First-principles data

When ordered Ba₀.₅Sr₀.₂₅Ca₀.₂₅ (P4mm, tetragonal) is calculated with DFT (PBEsol), the electronic DOS in a window of about ±0.2 eV centered on the Fermi energy is 1.296 states/eV per atom, the mean Fermi velocity ⟨vF⟩ is 2.054 10⁵ m/s, the GH is 6.06 GPa, the VRH-averaged elastic modulus E is 15.44 GPa, the second-order elastic constant C11 is 13.36 GPa and the second-order elastic constant C12 is 10.59 GPa.
When Ti₄N₃ (Cmmm, orthorhombic) (-2.25% uniaxial strain along [010]) is calculated with HSEsol, the theoretical E_gap is 0.00 eV.
When 3R-tantalum disulfide (-2% uniaxial strain along [0001]) is calculated with optB88-vdW (remark: without LO-TO splitting), the highest optical phonon frequency at Γ is 402 1/cm. Experimentally, unstrained TaS2 (2H, P63/mmc) has a highest zone-centre phonon of 400 cm⁻¹ (Raman spectroscopy).
We ran r²SCAN+SOC on zinc tin arsenide (ZnSnAs₂) (R3m, rhombohedral) and found that its electronic DOS in a window of about ±0.2 eV centered on the Fermi energy is 0.032 states/eV per atom.
We ran r²SCAN+rVV10 on YInSc2Te2 (P4mm) (+0.8% biaxial strain in the (001) plane) and found that its theoretical E_gap is 0.00 eV.
We ran PET-MAD-S 1.6 (machine-learned potential) on SrGa2Bi (P4/mmm) and found that its GH is 20.98 GPa, its VRH-averaged elastic modulus E is 53.27 GPa, its second-order elastic constant C11 is 63.68 GPa, its second-order elastic constant C12 is 30.36 GPa, its second-order elastic constant C13 is 26.53 GPa and its second-order elastic constant C33 is 54.13 GPa.
When Cs₂CdZnF₆ (Fm3̄m, cubic) is calculated with DFT (r2SCAN), the formation energy is -2.76 eV per atom.
We ran hybrid DFT (HSE06) on MgLa2GaN (P4/mmm) (remark: without LO-TO splitting) and found that its highest optical phonon frequency at Γ is 461 1/cm.
When Rb₂ZrCl₂I₄ (C2/m, monoclinic) (+1.5% biaxial strain in the (001) plane) is calculated with hybrid DFT (HSE06), the distance from zirconium to the furthest atom in its first coordination sphere is 2.440 Å and the out-of-plane strain ε⊥ for the (001) orientation is 0.003 %.
We ran PBEsol+D3(BJ) on ordered Mg₀.₅Hg₀.₅S (R3̄m, rhombohedral) and found that its theoretical E_gap is 1.40 eV.
When B₅N₃P₂ (Imm2, orthorhombic) is calculated with DFT (PBEsol) (remark: doubtful: the gap is so narrow that the bands may be crossed or inverted), the theoretical lowest direct bandgap is 0.093 eV.
We ran DFT (PBEsol) on Hf3SiO8 (I-42m) (on the lattice of Hf3GeO8) and found that its minimum optical phonon frequency ω_min at the Γ point (imaginary modes negative) is 85.24 1/cm.
We ran hybrid DFT (HSE06) on WAlS4 (Cmmm) (+1.8% shear strain between [100] and [001]) and found that its theoretical E_gap is 0.00 eV.
We ran SevenNet-l3i5 (machine-learned potential) on Au₃Sn₄ (C2/m, monoclinic) and found that its bulk modulus is 64 GPa.
We ran DFT (PBEsol) on ScSeF (Cmcm, orthorhombic) and found that its formation energy is -2.66 eV per atom.
We ran DFT (r2SCAN) on CaY₂Zn₂Au (I4mm, tetragonal) and found that its minimum optical phonon frequency ω_min at the Γ point (imaginary modes negative) is 30.42 1/cm.
When Ca₄Mg (I4/m, tetragonal) is calculated with DFT (r2SCAN) (remark: without LO-TO splitting), the highest optical phonon frequency at Γ is 184 1/cm.
We ran DFT-LDA on chalcopyrite copper aluminum diselenide and found that its theoretical E_gap is 1.02 eV. As measured, CuAlSe2 (I-42d) has a band gap of 2.7 eV (chalcopyrite, 298 K).
We ran DFT (PBEsol) on CdMg₃SeTe₃ (P3m1, trigonal) and found that its minimum optical phonon frequency ω_min at the Γ point (imaginary modes negative) is 25.66 1/cm, its orientationally averaged electronic relative permittivity εr,∞ is 6.117 and its long-wavelength index of refraction (isotropic average) is 2.473.
When BaPdAu₂ (R3̄m, rhombohedral) is calculated with PET-MAD-S 1.6 (machine-learned potential) (remark: without LO-TO splitting), the highest optical phonon frequency at Γ is 164 1/cm.
When La2Si (Cmcm) is calculated with SevenNet-l3i5 (machine-learned potential) (remark: doubtful: it relaxed to a cell whose proportions differ from the given one's by over 8%), the GH is 15.09 GPa, the VRH-averaged elastic modulus E is 40.29 GPa, the Poisson's ratio (Voigt–Reuss–Hill average) is 0.335, the longitudinal sound velocity vl (polycrystalline) is 3.280 km s⁻¹, the transverse acoustic velocity vT in polycrystalline form is 1.633 km s⁻¹ and the Debye characteristic temperature from elastic data is 175.7 K.
When SrAu₂Ge₂ (I4/mmm, tetragonal) is calculated with DFT (PBEsol) (remark: doubtful), the c-axis Drude plasma frequency is 4.334 eV.
When FeCo₂Pt (P4/mmm, tetragonal) is calculated with PBEsol+DMFT, the maximum long-time d-shell magnetic moment in the paramagnetic phase is 2.469 μ_B and the largest instantaneous d-shell magnetic moment is 2.742 μ_B.
When InGaSbAs (P4/nmm) is calculated with GAM, the mean atomic volume is 28.2 Å³ per atom.